In3Y, thin film exposing the (111) face, about 10 Å thick / DFT-PBEsol / lattice constant a 6.439 Å / mean distance to the nearest neighbour 3.162 Å / height between the outermost atoms 8.227 Å
Sn3SSe5, free-standing 2D crystal / DFT-PBEsol / lattice constant a 3.779 Å / lattice constant b 19.61 Å / height between the outermost atoms 3.217 Å
TeSe5 (space group P1) / DFT-PBEsol / lattice constant a 4.093 Å / lattice constant b 6.643 Å / lattice constant c 6.661 Å
hafnium mononitride (space group P63/mmc) / DFT-r2SCAN / lattice constant a 3.134 Å / lattice constant c 5.410 Å
La2BiO2 (space group I4/mmm) / DFT-r2SCAN / lattice constant a 4.074 Å / lattice constant c 14.23 Å [lab value: a = 4.084 Å (powder)]
diiron silicide (space group I4/mmm), Ge substitutional on Si (Ge_{Si}), 1 in 9 / DFT-PBEsol / lattice constant a 2.674 Å / lattice constant c 8.795 Å / mean distance from the doped site to its 8 nearest neighbours 2.386 Å / change in volume per atom 0.960 %
ordered InP0.5Sb0.5 (space group R3m) / DFT-PBEsol / lattice constant a 4.373 Å / lattice constant c 21.55 Å / density 5.336 g/cm³ / mean distance to the nearest neighbour 2.616 Å / shortest distance between two atoms 2.542 Å
Ge2Si (space group P-1), B substitutional on Ge (B_{Ge}) (site 3 of 4), 1 in 16 / DFT-PBE / lattice constant a 3.953 Å / lattice constant b 6.805 Å / lattice constant c 10.45 Å / mean distance from the doped site to its 4 nearest neighbours 2.154 Å / change in volume per atom -4.199 %
BiBa2SbO4Cl2 (space group Amm2) / DFT-PBE / lattice constant a 5.686 Å / lattice constant b 5.933 Å / lattice constant c 13.25 Å
Sb2SSeI2 (space group P21/m) / PBE+D3(BJ) / lattice constant a 8.529 Å / lattice constant b 4.083 Å / lattice constant c 10.26 Å
SnGaCo3S2 (space group R-3m), Al substitutional on Ga (Al_{Ga}), 1 in 4 / DFT-PBEsol / lattice constant a 5.189 Å / lattice constant c 12.79 Å / mean distance from the doped site to its 6 nearest neighbours 2.608 Å / change in volume per atom -0.146 %
rhombohedral bismuth, Sb on a lattice site (Sb_{Bi}), 3.12% Sb / DFT-r2SCAN / lattice constant a 4.523 Å / mean distance from the doped site to its 6 nearest neighbours 3.318 Å
Cu4RbS3 (space group P4/mmm) / DFT-PBEsol / lattice constant a 3.847 Å / lattice constant c 9.362 Å [lab value: a = 3.92, c = 9.41 Å]
WMo3SeTe7 (space group P3m1) / r²SCAN+rVV10 / lattice constant a 3.511 Å / lattice constant c 28.10 Å
Al4Sr (space group I4/mmm), Ge substitutional on Al (Ge_{Al}) (5-fold site), 12.5% Ge / DFT-PBEsol / lattice constant a 4.443 Å / lattice constant c 10.99 Å / mean distance from the doped site to its 5 nearest neighbours 2.646 Å / change in volume per atom -0.758 %
B3 aluminium phosphide / DFT-PBE / lattice constant a 5.506 Å / density 2.306 g/cm³ / mean distance to the nearest neighbour 2.384 Å / mean distance from Al to its 4 nearest neighbours 2.384 Å [lab value: a = 5.45 Å (zincblende, 298 K), density = 2.42 g/cm³]